Computed values

Ba3ZrTi2O9 (No. 38), S substituting for O (next to 1 Ti), 1 out of 18 by N12-SX => calculated largest eigenvalue gap in the neighborhood of the Fermi level 3.229 eV, calculated highest occupied to lowest unoccupied eigenvalue gap 3.229 eV
Al4PAs3 (No. 121), neutral Al-on-P antisite, 64 atoms per supercell by HSE06+SOC => calculated largest eigenvalue gap in the neighborhood of the Fermi level 0.403 eV, total magnetization of the cell 1.994 Bohr magnetons, largest atomic spin magnetic moment 0.165 Bohr magnetons, largest magnitude of the atomic orbital moment μL 0.079 Bohr magnetons
AuGaTe2 (No. 122), neutral O in an interstitial position, 32 atoms per supercell by HISS+SOC => calculated largest eigenvalue gap in the neighborhood of the Fermi level 0.611 eV, calculated highest occupied to lowest unoccupied eigenvalue gap 0.611 eV
Rb5AgO2Te (No. 123), neutral vacant Ag site, 36 atoms per supercell by DFT-r2SCAN => calculated largest eigenvalue gap in the neighborhood of the Fermi level 1.058 eV, calculated highest occupied to lowest unoccupied eigenvalue gap 0.372 eV
Ga4Al3P3As4 (No. 8), Be substituting for Al (next to 2 As and 2 P), 1 out of 6 by DFT-PBEsol => calculated largest eigenvalue gap in the neighborhood of the Fermi level 1.112 eV, calculated highest occupied to lowest unoccupied eigenvalue gap 0.000 eV
In3P2As (No. 25) by DFT-r2SCAN => calculated largest eigenvalue gap in the neighborhood of the Fermi level 0.667 eV, calculated highest occupied to lowest unoccupied eigenvalue gap 0.667 eV
theta-Al2O3 by DFT-HSE06 => calculated largest eigenvalue gap in the neighborhood of the Fermi level 6.595 eV, calculated highest occupied to lowest unoccupied eigenvalue gap 6.595 eV; vs experimental value: band gap 7.4 eV (θ)
fergusonite LaNbO4, Ga substituting for Nb, 1 out of 4 by DD-RSH-CAM (remark: doubtful) => calculated largest eigenvalue gap in the neighborhood of the Fermi level 3.807 eV; vs experimental value: undoped LaNbO4 (monoclinic fergusonite, C2/c): band gap 4.35 eV (powder, UV-vis diffuse reflectance)
tetragonal SrTiO3 (I4/mcm), Se substituting for O (4-fold site), 1 in 24 by DFT-HSE06 => calculated largest eigenvalue gap in the neighborhood of the Fermi level 2.856 eV, calculated highest occupied to lowest unoccupied eigenvalue gap 2.856 eV; vs experimental value: SrTiO3 (perovskite, I4/mcm): band gap 3.25 eV (single crystal, 8 K, time-gated photoluminescence)
chalcopyrite AgInSe2 (No. 122), Sc substituting for Ag, 1 out of 10 by B1WC (remark: doubtful: a hybrid seldom loses a moment, so this one has probably kept a false state from its start) => calculated largest eigenvalue gap in the neighborhood of the Fermi level 0.439 eV, total magnetization of the cell 0.000 Bohr magnetons, largest atomic spin magnetic moment 0.000 Bohr magnetons; vs experimental value: undoped AgInSe2 (chalcopyrite, I-42d): band gap 1.24 eV
SrB2MnO6 (No. 148) by DFT-r2SCAN => calculated largest eigenvalue gap in the neighborhood of the Fermi level 2.495 eV, calculated highest occupied to lowest unoccupied eigenvalue gap 2.495 eV
chalcopyrite AgGaSe2, Mo substituting for Ga, 1 out of 10 by DD-RSH-CAM (remark: doubtful) => calculated largest eigenvalue gap in the neighborhood of the Fermi level 0.916 eV, calculated highest occupied to lowest unoccupied eigenvalue gap 0.916 eV; vs experimental value: undoped AgGaSe2 (chalcopyrite, I-42d): band gap 1.83 eV (300 K)
Sc4GaAl3N8 (No. 8), neutral interstitial Ga, 32 atoms per supercell by r2SCAN+SOC => calculated largest eigenvalue gap in the neighborhood of the Fermi level 0.917 eV, calculated highest occupied to lowest unoccupied eigenvalue gap 0.000 eV
cubic Hf3N4, Y substituting for Hf, 1 out of 12 by DFT-r2SCAN => calculated largest eigenvalue gap in the neighborhood of the Fermi level 1.473 eV, calculated highest occupied to lowest unoccupied eigenvalue gap 0.000 eV; vs experimental value: undoped Hf3N4 (I-43d): band gap 2.05 eV (soft X-ray absorption and emission spectroscopy)
Zn8SSeTe6 (No. 25) by DFT-HSE06 => calculated largest eigenvalue gap in the neighborhood of the Fermi level 1.950 eV, calculated highest occupied to lowest unoccupied eigenvalue gap 1.950 eV
Mo4SSe4Te3 (No. 8) by DFT-HSE06 => calculated largest eigenvalue gap in the neighborhood of the Fermi level 0.782 eV, calculated highest occupied to lowest unoccupied eigenvalue gap 0.782 eV
Te2As2Se, neutral Te-on-Se antisite in a sheet, 60 atoms per supercell by DFT-HSE06 => calculated largest eigenvalue gap in the neighborhood of the Fermi level 1.171 eV, calculated highest occupied to lowest unoccupied eigenvalue gap 1.171 eV
Sc2Se2Te (Immm), Sb substituting for Te, 1 in 9 by r2SCAN+rVV10 => calculated largest eigenvalue gap in the neighborhood of the Fermi level 0.263 eV, calculated highest occupied to lowest unoccupied eigenvalue gap 0.263 eV
Mg3Y2Si3N8 (No. 6), neutral interstitial Y, 32 atoms per supercell by BEEF-vdW => calculated largest eigenvalue gap in the neighborhood of the Fermi level 1.190 eV, calculated highest occupied to lowest unoccupied eigenvalue gap 0.000 eV
MgGa2SnN4 (No. 6) by SCAN => calculated largest eigenvalue gap in the neighborhood of the Fermi level 1.289 eV, calculated highest occupied to lowest unoccupied eigenvalue gap 1.289 eV
BaBiO3 (No. 146), Ge substituting for Bi (site 2 of 2), 1 out of 8 by DFT (LDA) => calculated largest eigenvalue gap in the neighborhood of the Fermi level 1.071 eV, calculated highest occupied to lowest unoccupied eigenvalue gap 0.195 eV
Cs2NaVF6 (No. 166), neutral vacant vanadium site (site 2 of 2), 40 atoms per supercell by LC-ωPBE (remark: doubtful) => calculated largest eigenvalue gap in the neighborhood of the Fermi level 1.520 eV
TiSi3C4 (No. 38), vanadium substituting for Ti, 1 out of 6 by PBE0-1/3 (remark: doubtful) => calculated largest eigenvalue gap in the neighborhood of the Fermi level 3.057 eV
β-ZnC2O4, Ga substituting for Zn, 1 out of 6 by rVV10 => calculated largest eigenvalue gap in the neighborhood of the Fermi level 2.781 eV, calculated highest occupied to lowest unoccupied eigenvalue gap 0.000 eV
Mg2HfO4 (No. 227), N substituting for O, N doping level: 12.5% by RS-DDH => calculated largest eigenvalue gap in the neighborhood of the Fermi level 3.630 eV, calculated highest occupied to lowest unoccupied eigenvalue gap 0.000 eV, total magnetization of the cell 1 Bohr magnetons, largest atomic spin magnetic moment 0.590 Bohr magnetons
KBa2BiO (No. 10), S substituting for O, 1 out of 6 by DFT-r2SCAN => calculated largest eigenvalue gap in the neighborhood of the Fermi level 0.615 eV, calculated highest occupied to lowest unoccupied eigenvalue gap 0.615 eV
ZrSiO4 (No. 141) by DFT-HSE06 => calculated largest eigenvalue gap in the neighborhood of the Fermi level 6.469 eV, calculated highest occupied to lowest unoccupied eigenvalue gap 6.469 eV; vs experimental value: band gap 6.5 eV (body-centred tetragonal, approximate)
pyrite-type GeN2, F substituting for N, 1 out of 16 by HISS => calculated largest eigenvalue gap in the neighborhood of the Fermi level 4.191 eV, calculated highest occupied to lowest unoccupied eigenvalue gap 4.191 eV
chalcopyrite CdGeAs2 (No. 122), Te substituting for As, 1 out of 16 by rev-vdW-DF2 (remark: doubtful: the k-points may have missed a band edge, or a crossing of bands) => calculated largest eigenvalue gap in the neighborhood of the Fermi level 0.210 eV; vs experimental value: undoped CdGeAs2 (chalcopyrite, I-42d): band gap 0.53 eV (298 K)
Cd2GeSe4 (No. 82), As substituting for Se, 1 out of 20 by DFT-HSE06 => calculated largest eigenvalue gap in the neighborhood of the Fermi level 1.371 eV, calculated highest occupied to lowest unoccupied eigenvalue gap 1.371 eV, total magnetization of the cell 1 Bohr magnetons, largest atomic spin magnetic moment 0.416 Bohr magnetons
4H-ZnS, Ti substituting for Zn (site 2 of 2), 1 out of 16 by DSH (remark: doubtful) => calculated largest eigenvalue gap in the neighborhood of the Fermi level 2.440 eV; vs experimental value: undoped ZnS (4H, P63mc): band gap 3.85 eV
Ga3AlP3Sb (Amm2) by DFT-HSE06 => calculated largest eigenvalue gap in the neighborhood of the Fermi level 0.831 eV, calculated highest occupied to lowest unoccupied eigenvalue gap 0.831 eV